formula & symmetry & system & functional & remark & result & experimental value \\
\hline
In3Al2Sb5 & I-4m2 & - & AM05 & doubtful: the gap is so narrow that the bands may be inverted & directionally averaged hole effective mass (harmonic mean) 0.054 m_e & - \\
NaSb2 & Fd-3m & - & PBEsol+D3(BJ) & doubtful: it includes the strain energy of another functional's geometry & formation enthalpy -0.08 eV atom⁻¹ & - \\
delafossite ScCuO2 & R-3m & at 4.5 GPa & CHGNet 0.3.0 (machine-learned potential) & - & mean atomic volume 12.5 Å³/atom & ScCuO2 (R-3m) at ambient pressure: volume = 12.75 Å³/atom (diffraction) \\
GeGaInTe4 & I-4m2 & - & PBEsol & - & mean atomic volume 28.2 Å³/atom & - \\
lithium metaarsenate (LiAsO3) & R-3c & - & GW (G₀W₀@PBE) & - & computed E_gap 4.48 eV & - \\
tin (Sn) & P6_3/mmc & - & PBEsol & - & second-order elastic constant C44 19.12 GPa; νH 0.276; empirical Vickers hardness estimate 3.359 GPa; aggregate compressional wave velocity VP 3.566 km/s; aggregate shear-wave velocity VS 1.983 km/s; Debye characteristic temperature from elastic data 201.3 K & Sn (I41/amd): Poisson's ratio = 0.33 (293 K, annealed), Knoop hardness = 7.2 kgf/mm² (polycrystal, 25 g load), transverse speed of sound = 1.67 km/s (293 K, isotropic solid); Sn (phase not stated): longitudinal speed of sound = 3.32 km/s (plate (bulk) velocity); Sn (white, I41/amd): Debye temperature = 199 K (calorimetric, low-temperature limit) \\
HfFe6Si6 & P6/mmm & - & PET-OMat-S (machine-learned potential) & not the ground state & mean atomic volume 12.3 Å³/atom & - \\
4H-ZnS & P63mc & - & PBE+D3(BJ) & - & CBM effective mass 0.17 m_e & ZnS (hexagonal (C6v)): electron mass = 0.28 m_e (single crystal) \\